Computed values

At the DFT-PBEsol level, NbMnBa<sub>2</sub>O<sub>6</sub> in Fm-3m (remark: not the ground state) shows a volumetric mass density of 6.648 g/cm^3, a mean NN distance of 2.166 Å, an a of 8.031 Å and a mean distance d<sub>avg</sub> of the 6 nearest atoms from the Mn site of 2.022 Å.

According to DFT (r2SCAN), Ni<sub>2</sub>Mg<sub>5</sub>Ba in Immm has an atomic volume of 22.5 Å³/atom.

According to WC, Hf3Ta5N8 in Amm2 has an E<sub>form</sub> of -1.69 eV atom⁻¹.

At the DFT (r2SCAN) level, RhNi7 in Fm-3m shows a magnetization M of 0.77 μ_B/atom.

According to DFT (r2SCAN), Al<sub>9</sub>NiRu<sub>2</sub>Mo<sub>4</sub> in P4mm has a N(E) within ~0.4 eV of E<sub>F</sub> of 0.447 states/eV per atom.

At the BLYP level, PtNiTa in C2/m (remark: doubtful: the average over energy may be far from the value at the Fermi level itself, and can even change the other way) shows a N(E) within ~0.4 eV of E<sub>F</sub> of 0.489 states/eV per atom.

At the revM11 level, ordered Mg<sub>0.5</sub>Cd<sub>0.5</sub>Te in Amm2 ([010] axis strained uniaxially by +2%) shows a calculated lowest direct band-gap energy E<sub>dir</sub> of 6.248 eV and a median ħω of optical transitions of 9.757 eV.

At the hybrid DFT (HSE06) level, TiW<sub>2</sub>SiC<sub>4</sub> in P3m1 shows a minimum optical phonon frequency ω<sub>min</sub> at the Γ point (imaginary modes negative) of 58.94 cm⁻¹.

At the PET-OMAD-S (machine-learned potential) level, Ni<sub>7</sub>Mo<sub>6</sub> in R-3m ([1-100] axis strained uniaxially by +3%) shows a strain energy of 8.626 meV per atom and a tension-positive uniaxial stress of 7.376 GPa.

According to MGGAC, Pd<sub>4</sub>FeV in Cmmm has a magnetization M of 0.26 μ_B/atom.

According to DFT-PBEsol, Bi<sub>2</sub>InSe<sub>4</sub> in Pbam has a N(E) within ~0.4 eV of E<sub>F</sub> of 0.309 states/eV per atom.

According to DFT (LDA), AgRaSCl in P4/nmm has a direction-averaged hole mass m<sub>h</sub> (harmonic mean) of 1.168 m0.

According to DFT (r2SCAN), PdLaP in P6<sub>3</sub>/mmc has a bulk modulus K of 109 GPa.

At the HSE06+D3 level, IF5 in Cmc21 (remark: doubtful) shows a conduction-band effective mass of 1.24 m0.

According to AM05, LuLaMgO<sub>4</sub> in Aem2 (at 4 GPa) has a conduction-band effective mass of 1.21 m0.

According to B3PW91, trigonal LuLaGeN2O2 in P3m1, trigonal has a calculated lowest direct band-gap energy E<sub>dir</sub> of 2.974 eV.

At the DFT (r2SCAN) level, Al<sub>2</sub>InP<sub>3</sub> in Imm2 shows a bulk modulus K of 83 GPa.

At the SevenNet-l3i5+D3(BJ) (machine-learned potential) level, C<sub>14</sub>Cl<sub>8</sub>S<sub>2</sub> in P2<sub>1</sub>/c (remark: without LO-TO splitting) shows a top zone-centre optical mode of 1530 cm⁻¹.

At the SevenNet-l3i5 (machine-learned potential) level, Pt2Te in P63/mmc shows an E<sub>form</sub> of -0.17 eV atom⁻¹.

According to DFT (LDA), BaGe3Te4 in Pm (remark: doubtful: it includes the strain energy of another functional's geometry) has an E<sub>form</sub> of -0.46 eV atom⁻¹.

According to DFT-PBEsol, C40 WSi<sub>2</sub> ([1-100] axis strained uniaxially by -1.6%) has a strain energy of 4.552 meV per atom and a tension-positive uniaxial stress of -6.927 GPa.

At the hybrid DFT (HSE06) level, AlAg<sub>2</sub> in Pmmn shows a N(E) within ~0.2 eV of E<sub>F</sub> of 0.285 states/eV per atom.

At the TM level, CuAsTe in Pbcn shows a N(E) within ~0.4 eV of E<sub>F</sub> of 0.208 states/eV per atom.

At the HSE12s level, BaS<sub>6</sub> in C2/c shows a calculated energy gap of 1.82 eV.

According to DFT (r2SCAN), Al<sub>6</sub>NbZr in Amm2 has a volumetric mass density of 4.391 g/cm^3, a mean NN distance of 2.809 Å, an a of 8.047 Å, a b-axis length of 5.696 Å, a cell length c of 17.13 Å and a mean distance d<sub>avg</sub> of the 12 nearest atoms from the Al site of 2.849 Å.

According to vdW-DF-cx, AgAl<sub>5</sub>SeS<sub>7</sub> in R3m has a calculated energy gap of 1.45 eV.

According to DFT (LDA), rhombohedral BN (at 6 GPa) has a conduction-band effective mass of 0.45 m0.

At the PET-OMAD-S (machine-learned potential) level, HgRbBr<sub>3</sub> in Pm-3m (remark: without LO-TO splitting) shows a top zone-centre optical mode of 155 cm⁻¹.

According to DFT (LDA), C<sub>8</sub>H<sub>18</sub>N<sub>2</sub>Se<sub>4</sub> in C2/m has a conduction-band effective mass of 1.42 m0.

According to DFT-PBEsol, InAg<sub>2</sub>Br<sub>5</sub> in Cmcm has a calculated lowest direct band-gap energy E<sub>dir</sub> of 1.081 eV.

At the DFT-PBEsol level, wurtzite BeO in P6<sub>3</sub>mc shows an atomic volume of 6.9 Å³/atom. Experimentally, it has a volume of 6.90 Å³/atom (diffraction).

According to PET-MAD-S 1.6 (machine-learned potential), MgAuNb in P6<sub>3</sub>/mmc has a minimum optical phonon frequency ω<sub>min</sub> at the Γ point (imaginary modes negative) of 63.84 cm⁻¹.